Computed values

We ran r²SCAN on 8H-ZnS (space group P63mc) (-1.6% biaxial strain in the (0001) plane) and found that its volume is 19 Å³/atom. When unstrained ZnS (8-layer polytype, P63mc) is measured, the volume is 19.71 Å³/atom (diffraction). When tetraphosphorus pentasulfide (space group P2₁/m) (pressurized to 3 GPa) is calculated with r²SCAN+D3(BJ), the volume is 20 Å³/atom. Measurements on P4S5 (P21/m) at ambient pressure find a volume of 23.20 Å³/atom (diffraction). We ran GGA-PBEsol on Ba2F2ClI (space group P4mm) (-0.5% uniaxial strain along [110]) and found that its volume is 26 Å³/atom. We ran GGA-PBEsol on LiC (space group P-6m2) and found that its volume is 8 Å³/atom. Experiment gives LiC (Immm) a volume of 11.99 Å³/atom (diffraction). We ran MACE-MPA-0 (machine-learned potential) on LaTaO4 (space group Cmc21) and found that its volume is 14 Å³/atom. In experiments on it, the volume is 13.61 Å³/atom (diffraction). When ordered Mg₀.₂₅Zn₀.₇₅S₀.₅Se₀.₅ (space group P3m1) (pressurized to 8 GPa) is calculated with PET-OMat-S (machine-learned potential), the volume is 20 Å³/atom. We ran PET-OMAD-S (machine-learned potential) on titanium(III) phosphate (space group Cmcm) and found that its volume is 11 Å³/atom. When it is measured, the volume is 11.09 Å³/atom (diffraction). We ran LDA on AlBNAs (space group P6̄m2) (pressurized to 4.5 GPa) and found that its volume is 13 Å³/atom.